- pyrochlore dysprosium ruthenate: PBEsol+U high-frequency relative permittivity 7.23, lattice contribution to the static dielectric constant 12.7, refr. index 2.69, birefringence Δn 0.000, electronic zero-frequency reflectivity R(0) 0.210, α_el 20.8 Å³ per formula unit
- Co₂GeF₈ (P1̄, #2): HSE high-frequency relative permittivity 2.30, refr. index 1.52, birefringence Δn 0.019, electronic zero-frequency reflectivity R(0) 0.042, α_el 9.16 Å³ per formula unit
- titanium niobate (TiNb₂O₇) (Cm, #8): r²SCAN (remark: has imaginary modes) high-frequency relative permittivity 5.14, refr. index 2.27, birefringence Δn 0.112, electronic zero-frequency reflectivity R(0) 0.150, α_el 18.6 Å³ per formula unit, highest LO frequency of the IR-active modes 1038 cm-1 [experiment: TiNb2O7 (alloy, C2/m): refractive index = 2.37 (at 589 nm, spectroscopic ellipsometry)]
- La₂SiO₄(CN₂) (P1̄, #2): r²SCAN high-frequency relative permittivity 3.76, lattice contribution to the static dielectric constant 9.89, refr. index 1.94, birefringence Δn 0.257, electronic zero-frequency reflectivity R(0) 0.102, α_el 16.1 Å³ per formula unit
- copper zinc zirconium sulfide (Cu₂ZnZrS₄) (I4̄2m, #121): HSE high-frequency relative permittivity 6.85, refr. index 2.62, birefringence Δn 0.050, electronic zero-frequency reflectivity R(0) 0.200, α_el 25.1 Å³ per formula unit
- pyroxene-type BiGaO₃: HSE high-frequency relative permittivity 4.52, refr. index 2.13, birefringence Δn 0.114, electronic zero-frequency reflectivity R(0) 0.130, α_el 8.97 Å³ per formula unit
- CdI2-type magnesium diiodide: HSE high-frequency relative permittivity 3.98, refr. index 2.00, birefringence Δn 0.114, electronic zero-frequency reflectivity R(0) 0.110, α_el 12.2 Å³ per formula unit
- Fe₄O(PO₄)₂ (P2₁/c, #14): r2SCAN+U and HSE06 high-frequency relative permittivity 3.28, lattice contribution to the static dielectric constant 5.90, refr. index 1.81, birefringence Δn 0.009, electronic zero-frequency reflectivity R(0) 0.083, α_el 17.4 Å³ per formula unit
- Ag₂AsPS₄ (P1, #1): r2SCAN and r2SCAN+rVV10 high-frequency relative permittivity 6.85, lattice contribution to the static dielectric constant 2.00, refr. index 2.62, birefringence Δn 0.370, electronic zero-frequency reflectivity R(0) 0.200, α_el 28.8 Å³ per formula unit
- Y₂CuB₄O₁₀ (P2₁/c, #14): r2SCAN and HSE06 high-frequency relative permittivity 3.46, lattice contribution to the static dielectric constant 6.54, refr. index 1.86, birefringence Δn 0.051, electronic zero-frequency reflectivity R(0) 0.090, α_el 16.6 Å³ per formula unit
- Ca3Ru2O7 (Cmc21): PBEsol+U high-frequency relative permittivity 8.64, lattice contribution to the static dielectric constant 11.0, refr. index 2.94, birefringence Δn 0.367, electronic zero-frequency reflectivity R(0) 0.242, α_el 24.7 Å³ per formula unit
- LiAsF6 (R-3): HSE high-frequency relative permittivity 1.96, refr. index 1.40, birefringence Δn 0.001, electronic zero-frequency reflectivity R(0) 0.028, α_el 5.33 Å³ per formula unit
- sodium mercury phosphide (Na₄HgP₂) (R3̄m, #166): HSE high-frequency relative permittivity 5.18, refr. index 2.28, birefringence Δn 0.567, electronic zero-frequency reflectivity R(0) 0.152, α_el 25.0 Å³ per formula unit
- CaSeO₄·2H₂O (C2/c, #15): HSE high-frequency relative permittivity 2.48, refr. index 1.57, birefringence Δn 0.025, electronic zero-frequency reflectivity R(0) 0.050, α_el 10.1 Å³ per formula unit
- CsK(ClO₄)₂ (R3̄m, #166): r²SCAN high-frequency relative permittivity 2.18, refr. index 1.48, birefringence Δn 0.006, electronic zero-frequency reflectivity R(0) 0.037, α_el 13.9 Å³ per formula unit, highest LO frequency of the IR-active modes 1178 cm-1
- yttrium copper antimonide (Y₃Cu₃Sb₄) (I4̄3d, #220): r²SCAN high-frequency relative permittivity 22.6, lattice contribution to the static dielectric constant 7.99, refr. index 4.75, birefringence Δn 0.000, electronic zero-frequency reflectivity R(0) 0.425, α_el 45.9 Å³ per formula unit